{"formula": "tetragonal YSeF", "sg": "P4/nmm", "xc": "DD-RSH-CAM", "calculated largest gap near E_F [eV]": 2.206, "calculated E_gap (HOMO-LUMO) [eV]": 2.206}
{"formula": "orthorhombic V3Cu", "sg": "Cmmm", "case": "(010) facet, 9.7 Å film", "xc": "HSE", "calculated bandgap energy [eV]": 0.00}
{"formula": "monoclinic Au3InGaSb", "sg": "P21/m", "case": "(100) facet, 7.7 Å film", "xc": "GGA-PBEsol", "work function Φ [eV]": 4.42}
{"formula": "ScZr4N4", "sg": "I4/m", "case": "P substituting for N, 1 in 16", "xc": "MS-B86bl", "density of electronic states g(E) within roughly 0.4 eV on either side of the Fermi level [states/eV per atom]": 0.360}
{"formula": "BeZnS2", "case": "(010) thin film, about 7 Å thick ({110} on the underlying cubic axes), with Se for the outermost S", "xc": "GGA-PBEsol", "calculated smallest valence-to-conduction band gap at the same k-point [eV]": 3.063}
{"formula": "hexagonal BaNi2Si", "sg": "P63/mmc", "case": "neutral vacant silicon site (VSi), 32-atom cell, from the pure elements", "xc": "GGA-PBEsol", "formation energy E_f [eV]": 3.56}
{"formula": "orthorhombic CsNaPtAs2", "sg": "Cmcm", "case": "(100) facet, 13.6 Å film", "xc": "r²SCAN", "EA [eV]": 2.07}
{"formula": "monoclinic ordered Cd0.75Hg0.25Se", "sg": "Pm", "xc": "DD-RSH-CAM", "calculated largest gap near E_F [eV]": 1.416, "calculated E_gap (HOMO-LUMO) [eV]": 1.416}
{"formula": "tetragonal Re4FeSi3", "sg": "I4/mcm", "xc": "GGA-PBEsol", "magnetization M [μ_B/atom]": 0.12}
{"formula": "tetragonal BaRhB", "sg": "P4/nmm", "case": "silver substituting for rhodium (AgRh), 1 in 8", "xc": "AM05", "density of electronic states g(E) within roughly 0.4 eV on either side of the Fermi level [states/eV per atom]": 0.644}
{"formula": "trigonal Ni2Al2Se5", "sg": "P-3m1", "case": "free-standing 2D crystal, 1 layer", "xc": "r²SCAN", "remark": "not the ground state; doubtful", "work function Φ [eV]": 3.87}
{"formula": "Ti2VMoC4", "sg": "R3m", "xc": "r2SCAN-L", "remark": "doubtful: it includes the strain energy of another functional's geometry", "heat of formation [eV per atom]": -0.65}
{"formula": "SrMo2Si2C", "sg": "P4/mmm", "case": "P substituting for C, 1 in 4", "xc": "vdW-DF3-opt2", "density of electronic states g(E) within roughly 0.4 eV on either side of the Fermi level [states/eV per atom]": 0.526}
{"formula": "tetragonal ZnCdSn2As4", "sg": "I-4", "xc": "HSE", "calculated bandgap energy [eV]": 0.52}
{"formula": "orthorhombic BaCaMnTe3", "sg": "Cmcm", "xc": "HSE03", "remark": "not the ground state", "calculated largest gap near E_F [eV]": 1.787, "calculated E_gap (HOMO-LUMO) [eV]": 1.787, "maximum local spin moment [Bohr magnetons]": 4.563}
{"formula": "La2Ni2Ga", "sg": "Cmmm", "case": "(100) surface, 7.9 Å film", "xc": "optB88-vdW", "remark": "doubtful: it includes the strain energy of another functional's geometry", "surface energy [J/m²]": 1.41}
{"formula": "tetragonal La2Ni4AuSb3", "sg": "P-4m2", "case": "mercury substituting for gold (HgAu), 1 in 4", "xc": "r²SCAN", "ΔE_sub [eV]": 0.41}
{"formula": "tetragonal Rh3Sn", "sg": "I4/mmm", "case": "(100) facet, 7.9 Å film", "xc": "SCAN+rVV10", "work function Φ [eV]": 4.80}
{"formula": "hexagonal Ti3C2As", "sg": "P63/mmc", "case": "silicon substituting for carbon (SiC), 1 in 16", "xc": "GGA-PBEsol", "density of electronic states g(E) within roughly 0.4 eV on either side of the Fermi level [states/eV per atom]": 0.437}
{"formula": "monoclinic InGa2Al3Sb6", "sg": "Pm", "case": "neutral vacant gallium site (VGa) (site 1 of 2), 48-atom cell, from the pure elements", "xc": "r²SCAN", "remark": "doubtful", "formation energy E_f [eV]": 2.56}
{"formula": "Hf4Zr2C5", "sg": "R-3m", "case": "Sc substituting for Hf (site 1 of 2), 1 in 12", "xc": "r2SCAN+SOC", "remark": "doubtful: it includes the strain energy of another functional's geometry", "ΔE_sub [eV]": -0.28}
{"formula": "trigonal Cu2Al3", "sg": "P-3m1", "case": "scandium substituting for copper (ScCu), 1 in 18", "xc": "r²SCAN", "a-axis length [Å]": 4.141, "unit cell dimension c [Å]": 5.059, "average of the 11 shortest interatomic distances from the doping site [Å]": 2.738, "change in average atomic volume [%]": 3.307}
{"formula": "monoclinic AgBi2O3F", "sg": "P21/m", "case": "(010) facet, 3.5 Å film", "xc": "LDA", "EA [eV]": 2.83}
{"formula": "Rb2CuAuCl2Br4", "sg": "I4/mmm", "xc": "HSE", "atomic volume [Å³ per atom]": 31.9}
{"formula": "trigonal Mg3ScZn8", "sg": "P3m1", "case": "neutral vacant zinc site (VZn) (site 3 of 4), 36-atom cell", "xc": "BEEF-vdW", "density of electronic states g(E) within roughly 0.4 eV on either side of the Fermi level [states/eV per atom]": 0.381}
{"formula": "tetragonal ErTiGe", "sg": "P4/nmm", "lab value": "ordered moment 8.6 μB (for Er, give or take 0.2, at 2 K, by neutron diffraction, on a powder)", "xc": "r²SCAN", "density of electronic states g(E) within roughly 0.2 eV on either side of the Fermi level [states/eV per atom]": 1.990, "spin polarization near the Fermi level [%]": -82.99, "maximum local spin moment [Bohr magnetons]": 2.586}
{"formula": "rhombohedral Ti3Cu2AgS8", "sg": "R-3m", "xc": "LDA", "atomic volume [Å³ per atom]": 17.2}
{"formula": "FePt3Ga", "sg": "C2/c", "xc": "GGA-PBEsol", "magnetization M [μ_B/atom]": 0.71}
{"formula": "cubic ScCu5", "sg": "F-43m", "case": "neutral vacant scandium site (VSc), 48-atom cell", "xc": "r2SCAN+D3(BJ)-ATM", "density of electronic states g(E) within roughly 0.4 eV on either side of the Fermi level [states/eV per atom]": 0.510}
{"formula": "BeSe", "case": "arsenic substituting for selenium (AsSe) in a sheet, 5.56% As", "xc": "HSE", "remark": "doubtful", "work function Φ [eV]": 5.89}
{"formula": "cubic V7Ru", "sg": "Im-3m", "xc": "GAM", "density of electronic states g(E) within roughly 0.4 eV on either side of the Fermi level [states/eV per atom]": 1.363}
{"formula": "tetragonal Ta8Pt", "sg": "I4/mmm", "case": "(100) facet, 19.2 Å film", "xc": "optB88-vdW", "work function Φ [eV]": 4.24}